First-principles data

r²SCAN+D4 predicts that ZnGaBiSe (P3m1) has a computed band gap of 0.0 eV.
r²SCAN predicts that tetragonal K$_2$SrTc$_2$O$_5$F$_2$ (P4/nmm) has a formation energy of -2.3 eV/atom.
r²SCAN+rVV10 gives orthorhombic Cr$_2$SnSe$_5$ (Cmc2$_1$) a volume of 22 Å³/atom.
r²SCAN predicts that HfZr3W3 (P6mm) has a volume of 20 Å³/atom.
revTPSS predicts that tetragonal MnNi$_6$Be$_3$Si$_2$ (P4/nmm) has a computed band gap of 0.0 eV.
r²SCAN gives the (100) surface of Mn2CuGa (I4/mmm) a surface energy of 1.5 J/m2.
r²SCAN+U gives monoclinic NiWSiO$_6$ (P2) a formation energy of -2.3 eV/atom.
r²SCAN predicts that hexagonal Zr$_3$O (P6$_3$/mcm) has a volume of 18 Å³/atom. Measurements on Zr3O (R-3c) find a volume of 17.83 Å³/atom (diffraction).
diffusion Monte Carlo on cohesion (with LDA's fixed nodes, against r²SCAN) predicts that alpha-quartz SiO$_2$ (P3$_2$21) has a correction by diffusion Monte Carlo to the cohesive energy of 0.05 eV per atom.
r²SCAN predicts that rocksalt LaO (Fm$\bar{3}$m) (treated as non-magnetic) has a bulk modulus of 135 GPa.
r²SCAN+rVV10 gives triclinic Au$_5$SbS$_4$ (P$\bar{1}$) a density of 8.90 g/cm³, an energy above competing phases of 62 meV/atom and a cohesive energy of 3.48 eV/atom.
r²SCAN predicts that CaNi5N4 (R-3m) has a volume of 11 Å³/atom.
r²SCAN gives the (051) surface of MnFe2N3 (Imm2) a surface energy of 1.5 J/m2.
HSE06 gives rhombohedral CaCO$_3$ (R3m) a computed band gap of 6.2 eV.
r²SCAN+rVV10 predicts that monoclinic Au$_2$Sn$_2$BO$_5$(BO$_3$) (P2$_1$) has a volume of 12 Å³/atom.
r²SCAN gives trigonal ordered Ba$_{0.4}$Sr$_{0.6}$O (P$\bar{3}$m1) a computed least direct gap of 3.20 eV.
r²SCAN+U gives double perovskite Sr$_2$NiIrO$_6$ (P2$_1$/c) a largest atomic moment of 1.71 μB, a magnetisation of 0.00 T and a lead of parallel spins over the best other order of -15 meV per magnetic atom.
r²SCAN+rVV10 predicts that orthorhombic SiTeO$_5$ (P2$_1$2$_1$2$_1$) has a density of 4.28 g/cm³, an energy above competing phases of 30 meV/atom and a cohesive energy of 4.94 eV/atom.
r²SCAN gives the (010) surface of CsK4BaMg8Ga8(NO)F48·2H2O (P1) a surface energy of 0.6 J/m2.
r²SCAN gives LaAlSi2 (P3m1) a volume of 22 Å³/atom. In experiments on LaAlSi2 (P-3m1), the volume is 21.80 Å³/atom (diffraction).
HSE06, with r²SCAN's spin-orbit correction predicts that orthorhombic Li$_2$HgSnSe$_4$ (Pmn2$_1$) (light: lamp, lifetime: 1, gap: HSE06, bands: semilocal) has a computed band gap in the cell of 1.80 eV. Experimentally, it has a band gap of 1.93 eV (single crystal).
r²SCAN predicts that the (111) face of tetragonal TiFeAl$_2$ (I4/mmm) (remark: perhaps lowered by a distortion) has a surface energy of 1.6 J/m2.
r²SCAN+U gives monoclinic Mn$_2$Fe$_4$O$_3$(PO$_4$)$_3$ (C2/c) a lead of the best altermagnetic order over the best other of 1.6 meV per magnetic atom, a mean altermagnetic splitting of 0.094 eV and a largest altermagnetic splitting of 0.37 eV.
r²SCAN+rVV10 predicts that monoclinic KrF$_2$ (P2$_1$/c) has a computed least direct gap of 3.57 eV.
r²SCAN+rVV10 gives monoclinic IrTaO$_5$ (P2/m) (remark: the magnetic order is undecided) a net magnetic moment of 0.1 μB/atom.
r²SCAN+U gives ZrV2O6 (Pbca) a formation energy of -2.9 eV/atom.
r²SCAN predicts that monoclinic Y$_4$B (P2$_1$/m) (remark: the magnetic order is undecided) has a net magnetic moment of 0.3 μB/atom.
r²SCAN predicts that trigonal Sr$_4$ScO$_5$ (P$\bar{3}$m1) has a formation energy of -3.0 eV/atom.
r²SCAN gives monoclinic CrNi$_2$Ga$_2$ (C2/m) a volume of 13 Å³/atom.
r²SCAN gives CoSc2S4 (Fd-3m) a net magnetic moment of 0.0 μB/atom.
r²SCAN predicts that triclinic Li$_2$Mn$_2$GaTe$_5$ (P1) has a formation energy of -0.7 eV/atom.
r²SCAN+rVV10 gives MgCr2ZrTe5 (Cm) a volume of 26 Å³/atom.